Computed values

1. anatase O2Ti, strained +1.5% in shear between [001] and [100]: LDA computed smallest valence-to-conduction band gap at the same k-point 2.369 eV; vs expt.: unstrained O2Ti (anatase, I41/amd): smallest direct gap 3.98 eV (experiment quoted from earlier work)
2. tetragonal N2SiZn in I-42d, No. 122: HISS computed smallest valence-to-conduction band gap at the same k-point 5.488 eV, mh* (harmonic average over directions) 1.107 mₑ, isotropic shear modulus μ (Hill approximation) 138.8 GPa, Young's modulus E in the Hill approximation 347.2 GPa, C11 355.2 GPa, C12 156.4 GPa